First-principles data

* TiNbN2 in C2/m, -2% biaxial strain in the (001) plane: MACE-MPA-0 (machine-learned potential) energy relative to the unstrained cell 11.80 meV/atom, mean in-plane stress, positive in tension -9.619 GPa
* InNbC2 in P63mc: PET-MAD-S 1.6+D3(BJ) (machine-learned potential) volume 15.2 Å³/atom
* Nb2GaCo3 in P63/mmc: rSCAN density of states within about 0.4 eV of the Fermi level 1.190 states/eV per atom
* aluminum tantalate (AlTaO4) in No. 12: PBE volume 12.1 Å³/atom; vs measured: volume 11.73 Å³/atom (diffraction)